DFT results

When Fe3Mn in #187 is calculated with DFT-LDA, the volume is 9.7 A^3/atom. We ran PET-OMAD-S (machine-learned potential) on Mo2GaC MAX phase in P63/mmc (+1.2% biaxial strain in the (0001) plane) and found that its volume is 13.2 A^3/atom. We ran PET-MAD-S 1.6 (machine-learned potential) on Mo2W2NbHf in #44 and found that its volume is 17.6 A^3/atom. We ran PET-OMAD-S+D3(BJ) (machine-learned potential) on ordered GaP0.25As0.75 in #6 (at 1.5 GPa) and found that its volume is 20.9 A^3/atom. We ran MACE-MPA-0 (machine-learned potential) on NbTiSr2O6 in #87 and found that its volume is 12.9 A^3/atom. When Cd3STe2 in #139 is calculated with DFT (PBEsol), the volume is 24.9 A^3/atom. We ran SevenNet-0 (machine-learned potential) on TiGeO4 in #115 and found that its volume is 10.3 A^3/atom. In experiments on Ga2S3 (Cc), the volume is 21.34 Å³/atom (294 K, diffraction). When Ga2S3 in #167 is calculated with DFT (PBEsol), the volume is 18.0 A^3/atom. We ran PW91 on ordered Na0.75Li0.25Br in #215 and found that its volume is 33.3 A^3/atom. As measured, unstrained Ni2FeS4 (Fd-3m) has a volume of 15.14 Å³/atom (diffraction). When spinel Ni2FeS4 (+1.5% biaxial strain in the (111) plane) is calculated with CHGNet 0.3.0 (machine-learned potential), the volume is 14.9 A^3/atom. We ran DFT (r2SCAN) on Hf4PtMg in C2/m and found that its volume is 20.2 A^3/atom. We ran PET-OMat-S (machine-learned potential) on Ni4AgCuSn2 in R-3m and found that its volume is 14.0 A^3/atom.